Ba₈Ru₇O₂₄ [R-3m]
functional: DFT (r2SCAN)
bulk modulus B: 116 GPa

Cs₆Ag₃MnTa₂Te₁₂ [Fddd]
functional: r2SCAN+rVV10
formation energy per atom: -0.74 eV per atom

γ′-Ni3Al [Pm-3m], (111) surface
functional: DFT (r2SCAN)
surface formation energy: 2.12 J/m²

In₂S₃ [Cc]
functional: HSE06+D3
volume per atom: 25.0 Å3/atom
experiment: In2S3 (R-3c): volume 21.83 Å³/atom (diffraction)